Calculated properties

## Zn2HgCl6 (C2/m), gap: HSE06, wavelength: 589, thickness: 500
an independent-particle absorption spectrum (r2SCAN+rVV10, shifted to HSE06's gap) results
Abbe number: 31.2

## CoFeMnAs (F-43m)
r2SCAN results
largest site-resolved magnetic moment: 3.11 Bohr magnetons
μ0M: 1.27 T
Fermi-level spin polarization magnitude: 99 %
energy of the lowest non-ferromagnetic order relative to the ferromagnetic state: 105 meV per magnetic atom

## U2MnO6 (Immm)
r2SCAN+rVV10 results
cell volume per atom: 12.2 Å3/atom

## triple perovskite Nb2NiBa3O9
r2SCAN+U results
formation energy: -3.05 eV per atom

## FeMnGe (P4/nmm)
r2SCAN+rVV10 results
formation energy: -0.15 eV per atom

## RhNaGeO4 (P-6)
r2SCAN results
calculated minimum vertical gap between the valence and conduction bands: 2.13 eV

## Mg2BaF6 (P4/mmm)
r2SCAN results
bulk modulus: 79 GPa

## RbMnSbSe3 (Cmc21)
HSE06 results
calculated minimum vertical gap between the valence and conduction bands: 1.26 eV

## K2NiAs2 (Cmcm)
PBE0 results
calculated bandgap energy: 2.14 eV

## SrCaRe2O6 (P21/m)
r2SCAN results
cell volume per atom: 12.1 Å3/atom

## LuI3 (R-3)
PBE results
total magnetic moment per atom: 0.00 Bohr magnetons per atom

## VMg4O5 (I4/m)
r2SCAN results
total magnetic moment per atom: 0.00 Bohr magnetons per atom

## W2HgSe4 (Pmm2)
r2SCAN+rVV10 results
cell volume per atom: 25.2 Å3/atom

## CuKO2 (Cmcm)
a test of r2SCAN's magnetic order (no splitting calculated) results
mean altermagnetic spin-splitting energy calculated with the HSE06 hybrid functional: 0.000 eV

## K3BP2 (C2/c)
r2SCAN results
density: 1.82 g cm⁻³
signed distance to the hull of all other phases (positive above): -103 meV atom⁻¹
cohesive energy Ec: 3.14 eV per atom
experimental value: K3BP2 (monoclinic): density = 1.802 g/cm³ (single crystal, X-ray density)

## GeCl2 (Fdd2)
HSE06 results
calculated bandgap energy: 3.94 eV

## Ni2SrF6 (I-42m)
r2SCAN+U results
total magnetic moment per atom: 0.00 Bohr magnetons per atom

## OsAlPb2O6 (R-3)
r2SCAN results
formation energy: -1.68 eV per atom

## CsP5 (Imm2), spin-unpolarized
r2SCAN+rVV10 results
formation energy: -0.23 eV per atom

## Th4Pd5Bi (Immm)
PBE results
cell volume per atom: 24.3 Å3/atom

## NiNaF3 (R3c)
r2SCAN+U results
cell volume per atom: 11.6 Å3/atom
experimental value: NiNaF3 (Pnma): volume = 11.42 Å³/atom (293 K, diffraction)

## Sc2NiSi6 (I4/mmm)
r2SCAN results
formation energy: -0.24 eV per atom

## EuTh2MgP4 (R-3m)
r2SCAN results
calculated bandgap energy: 0.00 eV

## Ga2HgZrLu (Pmc21)
PBE results
cell volume per atom: 20.4 Å3/atom

## Bi4O5Se (C2/m)
HSE06 results
calculated bandgap energy: 1.39 eV

## U3N2Se2 (R-3m)
PBE results
formation energy: -1.33 eV per atom

## ZrMgLi2O4 (I-4m2)
G0W0 with the Bethe-Salpeter equation (from r2SCAN) results
lowest direct exciton energy (G0W0+BSE): 5.34 eV
calculated exciton binding energy included in the optical gap: 0.55 eV

## CrAgF7 (Imma)
r2SCAN+U results
total magnetic moment per atom: 0.00 Bohr magnetons per atom

## Na2LiPS4 (P-42m)
HSE06 results
formation energy: -1.01 eV per atom

## CuCsTe (Cmcm)
HSEsol results
calculated bandgap energy: 2.58 eV

## pyrargyrite Ag3SbS3
r2SCAN results
formation energy: -0.21 eV per atom
experimental value: formation enthalpy = -141 kJ/mol (powder, 298 K, EMF with solid electrolyte)

## RuThTe (F-43m)
r2SCAN results
remark: the crystal is unstable
ΔE for Te(s) release: 1.00 eV per atom